Simulation summary

Ca2ScTaO6 (space group P21/c) was studied in HSE06, where its calculated smallest direct band-gap energy Eg,dir equals 5.46 eV. EuBr2 (space group Pnnm) was studied in r²SCAN, where its formation energy from the elements equals -2.3 eV atom⁻¹. When EuBr2 (tetragonal, P4/n) is measured, the formation enthalpy is -745 kJ/mol. monoclinic CaGa2O4 was studied in HSE06, where its formation energy from the elements equals -2.3 eV atom⁻¹. Within PBEsol, Sc7Ir2Te2 (space group Imm2, orthorhombic) is found to have a bulk modulus K of 88 GPa. Within HSE06, trirutile ZnTa2O6 is found to have a calculated smallest direct band-gap energy Eg,dir of 4.51 eV. In experiments on ZnTa2O6 (Pbcn), the band gap is 4.36 eV. Within r2SCAN+rVV10, the Ga4Se3(010) surface (space group Pnnm, orthorhombic) is found to have an ionization energy of 5.0 eV. Within strained cells' levels (r2SCAN, without spin-orbit coupling), BiZnO3 (space group R3, rhombohedral) is found to have a deformation potential constant E1 for electrons of 2.1 eV. Within r2SCANh, sillenite Bi12TiO20 is found to have a V/N of 16 Å^3/atom. When it is measured, the volume is 16.09 Å³/atom (293 K, diffraction). Within phonons alone in r2SCAN, at 300 K, HoTl (space group Pm-3m, cubic) is found to have an electronic mean free path ℓ at T = 300 K calculated with r²SCAN of 6.1 nm. Within PBEsol, Hf4TiN4 (space group I4/m, tetragonal) is found to have a formation energy from the elements of -1.7 eV atom⁻¹. Within HSE06, KAgO (space group I4/mmm, tetragonal) is found to have a total magnetic moment per atom of 0.0 μB per atom. Ba2GeTe2S2 (space group P21/m, monoclinic) was studied in r2SCAN+rVV10, where its calculated band-gap energy equals 1.1 eV. The (100) surface of BiOS (space group Cmce) was studied in r2SCAN+rVV10, where its surface energy equals 0.6 J/m^2. Within HSE06, Sr2LaSbO6 (space group P21/c, monoclinic) is found to have a calculated band-gap energy of 5.6 eV. ZnAlAsS (space group R3m, rhombohedral) was studied in r2SCANh, where its calculated smallest direct band-gap energy Eg,dir equals 2.38 eV, its bandgap calculated with spin–orbit coupling (SOC) equals 2.29 eV, its ρ equals 3.90 g/cm³ and its decomposition energy (negative if stable) equals 3 meV/atom. Zn2SiO4 (space group R-3) was studied in r2SCAN with independent particles and HSE06's gap, at long wavelengths, where its zero-frequency birefringence at the independent-particle level equals 0.019 and its long-wavelength refractive index (IPA) equals 1.67. Measurements on it find a size of the birefringence of 0.03 (willemite, at 589 nm) and a refractive index of 1.7 (willemite, at 589 nm). Within r²SCAN, Pd2AgAl (space group P4/mmm) is found to have a formation energy from the elements of -0.6 eV atom⁻¹. Sc3SiS2 (space group Immm, orthorhombic) was studied in r²SCAN, where its V/N equals 19 Å^3/atom. Within r2SCANh, LuCuO2 (space group R-3m, rhombohedral) is found to have a static k value of 10. the Sc6CP2(10-3) surface (space group P21/c, monoclinic) was studied in PBEsol, where its surface energy equals 1.5 J/m^2. the 9R Li(10-11) surface (space group R-3m, rhombohedral) was studied in r2SCAN+rVV10, where its work function equals 3.2 eV. Experiment gives Li (bcc, Im-3m) a work function of 2.93 eV (298 K). Within r2SCANh, of the electrons alone, at long wavelengths, ordered Sr0.5Ca0.5O2 (space group C2, monoclinic) is found to have an optical anisotropy Δn of 0.150 and a refractive index (RI) of 1.729. Li2SrAg2 (space group P4/mmm) was studied in r²SCAN, where its V/N equals 23 Å^3/atom. Within HSEsol, MgZn2Se3 (space group Cmc21, orthorhombic) is found to have a formation energy from the elements of -1.0 eV atom⁻¹. SrV10O15 (space group Cmce, orthorhombic) was studied in r2SCAN+U, where its modulus of rigidity equals 85 GPa and its tensile modulus equals 219 GPa. Tl2TiO3 (space group Pnma) was studied in r²SCAN, where its calculated band-gap energy equals 2.4 eV. CuHg2AlSe4 (space group I-4, tetragonal) was studied in r²SCAN, where its ρ equals 6.65 g/cm³, its decomposition energy (negative if stable) equals 1 meV/atom and its cohesive energy of the solid equals 2.82 eV atom⁻¹. BiScTe3 (space group R3m, rhombohedral) was studied in r²SCAN, where its formation energy from the elements equals -0.8 eV atom⁻¹. Ba3In2O5Cl2 (space group I4/mmm, tetragonal) was studied in r2SCAN+rVV10, where its total magnetic moment per atom equals 0.0 μB per atom. Zn2Pd3O8 (space group C2/m, monoclinic) was studied in r2SCAN+U, where its calculated smallest direct band-gap energy Eg,dir equals 1.42 eV. Within r²SCAN, the LiY6Ni2(011) surface (space group Immm, orthorhombic) is found to have a work function of 3.0 eV. AgHg2AlS4 (space group I-42m) was studied in HSE06, where its maximum directional lattice thermal conductivity κ_lat at T = 300 K (BTE with HSE06 force constants) equals 0.88 W/mK.